DFT results

Cd3CaO4 (space group Cmmm) by PET-MAD-S 1.6 (machine-learned potential) -> V/N 13.2 Å3/atom
CsTlSe (space group P4/nmm) by M08-HX -> photon energy at which the absorption coefficient reaches 10 μm⁻¹ 4.124 eV, reflectance (589 nm) 15.19 %, refractive index at 589 nm 2.278, extinction coefficient at 589 nm 0.000, refractive index at 193 nm 1.846, extinction coefficient at 193 nm 2.289
CaIrO3-type magnesium metagermanate, -0.5% biaxial strain in the (001) plane by MN15 -> computed Eg^dir 7.239 eV; vs lab value: unstrained MgGeO3 (Pbca): optical gap = 5.68 eV (polycrystal, 295 K, diffuse reflectance)
cubic W2AuSe4 (space group Fd-3m, #227) by PET-OMat-S (machine-learned potential) (remark: without LO-TO splitting) -> highest Γ-point phonon frequency 245 cm-1
cubic Mn3Ga (space group Fm-3m), +1% biaxial strain in the (111) plane by DFT-r2SCAN -> mean density of states in a window of roughly ±0.2 eV centred on EF 0.590 states/eV per atom, Fermi velocity averaged over the Fermi surface 4.015 10⁵ m/s, spin polarization near the Fermi level -7.71 %, maximum local spin moment 3.715 Bohr magnetons; vs lab value: unstrained Mn3Ga (D0_22, I4/mmm): ordered moment = 3.29 μB (for Mn, 2b site, total magnitude, tilted 21 deg from c-axis, neutron diffraction)
orthorhombic NbVPt14 (space group Imm2, #44) by DFT-r2SCAN -> formation enthalpy -0.26 eV per atom
orthorhombic SnH3Cl (space group Cmc2_1, #36) by TASK -> conduction-band effective mass 0.64 m0
monoclinic TlInTe (space group C2/m, #12) by PET-MAD-S 1.6 (machine-learned potential) -> V/N 33.5 Å3/atom
tetragonal V4Pt5Pd (space group P4/mmm, #123) by optB88-vdW -> mean density of states in a window of roughly ±0.2 eV centred on EF 0.782 states/eV per atom
hexagonal Mo3Ge (space group P6_3/mmc, #194) by DFT-HSE06 -> mean density of states in a window of roughly ±0.2 eV centred on EF 0.416 states/eV per atom
tetragonal Sr4PBiS (space group I4mm, #107), at 3 GPa by DFT-HSE06 -> cell length a 5.285 angstrom, unit cell dimension c 16.42 angstrom, density ρ 4.507 g/cm³, mean nearest-neighbour distance 2.870 angstrom, shortest bond length from S to its first coordination sphere 2.657 angstrom, longest S–X distance (X = first-shell neighbor) 3.003 angstrom
orthorhombic Rb2AgAuCl5F (space group Fmm2, #42) by DFT-r2SCAN -> formation enthalpy -1.38 eV per atom
Ba2NiF6 (space group I4/mmm) by DFT-PBEsol -> formation enthalpy -3.12 eV per atom
AlTi4Mo5 (space group P4/mmm) by OFR2 (remark: doubtful) -> mean density of states in a window of roughly ±0.2 eV centred on EF 1.234 states/eV per atom
orthorhombic PbZn3S2Se2 (space group Pmm2, #25) by DFT-PBEsol -> V/N 23.9 Å3/atom
kesterite Ag2ZnSiS4 by DFT-PBEsol -> V/N 20.2 Å3/atom
hexagonal ordered TiTe0.5Se0.5 (space group P-6m2, #187) by DFT-PBEsol -> mean density of states in a window of roughly ±0.2 eV centred on EF 0.576 states/eV per atom, Fermi velocity averaged over the Fermi surface 2.236 10⁵ m/s
trigonal Na2ThSb2 (space group P-3m1, #164), +1.5% shear strain between [1-100] and [11-20] by DFT-HSE06 -> mean nearest-neighbour distance 3.091 angstrom, shortest bond length from Na to its first coordination sphere 3.061 angstrom, longest Na–X distance (X = first-shell neighbor) 3.380 angstrom
tetragonal Rh4Co2In2BC (space group I4/mmm, #139) by SCAN -> computed band gap 0.00 eV
tetragonal Gd2CuO4 (gadolinium cuprate) (space group I4/mmm, #139), -2.4% uniaxial strain along [100] by HSE03 -> maximum local spin moment 6.841 Bohr magnetons
trigonal ScNiCuAl (space group P-3m1, #164) by DFT-HSE06 -> V/N 15.0 Å3/atom
tetragonal ZrCd2Sb (space group I-4m2, #119) by DFT (LDA) -> mean density of states in a window of roughly ±0.2 eV centred on EF 0.504 states/eV per atom, Fermi velocity averaged over the Fermi surface 4.281 10⁵ m/s
Ge8SiC7 (space group P3m1), at 2 GPa by LDA+SOC -> mean density of states in a window of roughly ±0.4 eV centred on EF 0.243 states/eV per atom
NbWRu2Ni4Si10 (space group C2), at 3 GPa by DFT-PBEsol -> mean density of states in a window of roughly ±0.4 eV centred on EF 0.286 states/eV per atom
KLiZn3O4 (space group Cm) by TPSS -> computed Eg^dir 1.728 eV
CaC2 (space group I4/mmm), -3.6% biaxial strain in the (110) plane by PET-OMAD-S (machine-learned potential) -> E_strain 27.61 meV per atom, ⟨σ∥⟩ (tension positive) -8.738 GPa
O1-nickel dioxide (space group P-3m1, #164), +1.5% uniaxial strain along [0001] by r2SCAN+D3(BJ) -> conduction-band effective mass 0.87 m0
Hf2Ta2S5Se3 (space group P3m1), at 6 GPa by r2SCAN+D3(BJ) -> mean density of states in a window of roughly ±0.4 eV centred on EF 0.316 states/eV per atom
NiVO4 (space group C2/m), -1.5% uniaxial strain along [010] by DFT-r2SCAN -> longest V–X distance (X = first-shell neighbor) 1.689 angstrom, strain averaged over the two transverse directions 0.820 %
rhombohedral CsPtF6 (space group R-3m, #166), -2% uniaxial strain along [1-100] by WC (remark: doubtful: the cells may differ in a second way, such as a distortion that only some of them made, so their differences needn't come from the stated change) -> mean density of states in a window of roughly ±0.2 eV centred on EF 1.449 states/eV per atom, E_strain -2.602 meV per atom, uniaxial stress (+ tensile, − compressive) -0.355 GPa
NbV5C3 (space group P31m) by DFT-PBEsol -> C33 438.0 GPa, C44 42.39 GPa, Poisson's ratio (Hill) 0.344, longitudinal wave velocity of the polycrystalline aggregate 7.302 km s⁻¹, speed of sound (shear waves, polycrystal) 3.566 km s⁻¹, Debye temperature from elastic constants 533.7 K
cubic Ba2ZrPdO6 (space group Fm-3m, #225) by DFT-r2SCAN -> formation enthalpy -2.67 eV per atom